First-principles data

In2Sr4PN(0 1 0) surface (space group Amm2), 7.9 Å film by PBE (remark: doubtful) -> density of states within about 0.2 eV of the Fermi level 0.406 states/eV per atom
RuLuS2(11-20) surface (space group R-3m), 5.8 Å film by PBE -> theoretical band gap 0.0 eV
CoAl6 (space group Immm) by MEAM (force field) -> volume 15 Å³/atom
TaSi2 (space group P3112), neutral Vac_Ta, 27-atom cell, Si-rich by PBE -> formation energy 2.0 eV
Nb2NiS5 (space group Cmcm), free-standing 2D crystal, 2 layers by PBE+D3(BJ) -> cleavage energy 0.5 J/m2
HgPb3SeTe3 (space group Amm2) by PBEsol -> volume 32 Å³/atom
pseudobrookite-type Ti3O5(0 0 1) surface, 5.0 Å film by PBE -> ionization potential 4.6 eV
AlB2P2As (space group P3m1) by PBEsol -> elastic constant C33 278.8 GPa, elastic constant C44 31.41 GPa
PdSr2O3 (space group Immm) by r²SCAN -> volume 15 Å³/atom [experimental value: volume 15.10 Å³/atom (diffraction)]
RuCoNi2PtAl5 (space group Amm2) by PBE -> density of states within about 0.4 eV of the Fermi level 0.407 states/eV per atom, spin polarisation near the Fermi level -3.58 %, largest spin moment on one atom 0.750 μB, energy of mixing from RuCoNi3Al5 and RuCoPt3Al5 in the Amm2 structure -0.865 meV/atom
AuO2, (001)-oriented film, about 7 Å thick, with Cu for the outermost Au by PBE+D3(BJ) -> density of states within about 0.2 eV of the Fermi level 1.794 states/eV per atom
Al2IrMg (space group Fm-3m), neutral Mg_Al, 32-atom cell by PBE (remark: doubtful) -> density of states within about 0.4 eV of the Fermi level 0.263 states/eV per atom
Ti2W2Cu (space group Cm), neutral W vacancy (site 2 of 2), 25-atom cell, from the pure elements by optB88-vdW (remark: doubtful: it includes the strain energy of another functional's geometry) -> formation energy 1.6 eV
Ga3AlInN5 (space group P2/m) by PBEsol -> mean distance from Al to its 6 nearest neighbours 2.096 Å, mean distance from Ga to its 6 nearest neighbours 2.118 Å
Al4In4ScY3N12 (space group P3m1), S_N (site 4 of 6), 1 in 12 by PBEsol -> theoretical widest gap near the Fermi level 1.307 eV, theoretical gap between filled and empty levels 0.000 eV
HgCo2Ti(1 1 0) surface (space group Fm-3m), 4.3 Å film by PBE -> density of states within about 0.2 eV of the Fermi level 1.097 states/eV per atom
W2GeSi3 (space group P2/m), neutral Ge-on-Si antisite (next to 1 Ge, 4 Si and 5 W), 24-atom cell by PBEsol -> density of states within about 0.4 eV of the Fermi level 0.167 states/eV per atom
ordered W0.5Mo0.5S2 (space group Cm) by GLLB-SC -> theoretical band gap 1.4 eV [experimental value: W0.5Mo0.5S2 (alloy, P63/mmc): band gap 1.4 eV (photoluminescence at ambient conditions)]
Ti2CN (space group R-3m), (11-20) surface, 4.5 Å film by PBEsol -> work function 3.5 eV
Sn2SbBr(11-20) surface (space group P-6m2), 8.5 Å film by HSE06 -> work function 4.3 eV
ordered InP0.5As0.5(11-20) surface (space group P3m1), 8.6 Å film by PBE -> electron affinity 4.0 eV
ZnO(10-10) surface, 5.7 Å film by PBEsol -> electron affinity 4.6 eV [experimental value: electron affinity 4.6 eV (single crystal, (10-10) face, sputtered and annealed, extrapolated to time zero after annealing, ARUPS)]
B6N3As2P (space group P31m) by LDA -> highest zone-centre vibration of the computed cell 979.7 cm⁻¹, energy of mixing from B2NP and B2NAs in the P3m1 structure -0.975 meV/atom
Ca3BN3(1 1 0) surface (space group P4/mmm), 7.6 Å film by PBE -> electron affinity 2.1 eV